First-principles data

Formula & Space group & Case & Method & Remark & Mean atomic volume [A^3/atom] & experiment \\
\hline
WTiSe3Te & P3m1, #156 & - & rev-vdW-DF2 & - & 22 & - \\
Mg2SnSiO6 & R3, #146 & -3% uniaxial deformation along [0001] & rigid-ion Morse (force field) & - & 10 & - \\
CdHgSeTe & R3m, #160 & - & PET-OMat-S (machine-learned potential) & - & 33 & - \\
NiCuGe2 & Pnnm & - & RPBE & - & 15 & - \\
cubic perovskite barium ruthenate & - & at p = 4 GPa & DFT-r2SCAN & doubtful & 13 & BaRuO3 (R-3m) at ambient pressure: volume = 13.78 Å³/atom (diffraction) \\
half-Heusler ScAuSn & F-43m & +1.5% uniaxial strain along [001] & RPBE & - & 24 & unstrained ScAuSn (F-43m): volume = 22.04 Å³/atom (diffraction) \\
In2AlPAs2 & Cm, #8 & +1.6% uniaxial deformation along [010] & PET-MAD-S 1.6 (machine-learned potential) & - & 26 & - \\
yttrium hexaboride (YB6) & Pm-3m, #221 & - & DFT-PBEsol & - & 10 & - \\
Sn3Ge3N8 & R3, #146 & - & DFT-PBEsol & - & 13 & - \\
Rb2Sr2Cl3I3 & Pmmm, #47 & - & DFT-PBE & - & 45 & - \\
beta-lithium aluminide & - & - & DFT-PBEsol & - & 16 & - \\
In4GaAlAs6 & P3m1 & - & PET-OMAD-S (machine-learned potential) & - & 26 & - \\